DFT results

Mn2FeTaO6 [R3, #146] | r²SCAN+U | volumetric mass density 6.49 g/cm^3
Ba3Mg4Cd2Sb6 [P-3m1, #164] | DFT (PBE) | volumetric mass density 4.91 g/cm^3 | E_compound − E_competing phases 0 meV/atom | cohesive energy 2.67 eV per atom
Na2LiAs [F-43m, #216] | r2SCAN meta-GGA | magnetization M 0.00 μB per atom
KAgPdF6 [I-4, #82] | r²SCAN+rVV10 | computed band gap 1.10 eV
RbTlF3 [Fm-3m] | r2SCAN meta-GGA | volumetric mass density 5.42 g/cm^3 | cohesive energy 3.48 eV per atom
Rh2CuBe3 [P-3m1, #164] | r2SCAN meta-GGA | volumetric mass density 8.07 g/cm^3 | cohesive energy 4.93 eV per atom | D(E_F) 0.13 per eV per atom
KSrNbO4 [P-1, #2] | r2SCAN meta-GGA | magnetization M 0.00 μB per atom
Fe9Ir7 [Pm-3m, #221] | r2SCAN meta-GGA | highest magnetic moment on any atom 3.36 μB | saturation magnetization 1.97 T | spin polarization ratio at the Fermi energy (absolute value) 73 % | magnetic energy difference ΔE = E_other − E_FM (lowest-energy other order) 7 meV per magnetic atom
Co3Fe9O16 [P2, #3] | r²SCAN+U | computed min. direct gap 0.96 eV
Sr2Ni2O5 [Ima2, #46] | r2SCAN meta-GGA | volumetric mass density 5.33 g/cm^3 | E_compound − E_competing phases 77 meV/atom | cohesive energy 4.95 eV per atom | D(E_F) 0.34 per eV per atom
CsAgSe [I4/mmm] | HSE06 hybrid DFT | magnetization M 0.00 μB per atom
Zr2O(PO4)2 [C2/m, #12], temperature: 1200 | PET-MAD | linear thermal expansivity α averaged over 300–1200 K in MD with a foundation potential 2.9 ppm/K | thermal expansion anisotropy (max − min over the cell axes) from 300 K to 1200 K in MD with a universal interatomic potential 15.4 ppm/K
LiVFeSi [F-43m, #216] | DFT (PBE) | volume per atom 11.1 Å^3/atom
AsCl7 [R3m, #160] | r²SCAN+rVV10 | computed min. direct gap 1.62 eV
Li2CdGe [R-3m, #166] | r2SCAN meta-GGA | K_0 47 GPa
C15 ThRu2 | DFT-LDA | volume per atom 17.7 Å^3/atom; vs experimental value: volume 18.67 Å³/atom (diffraction)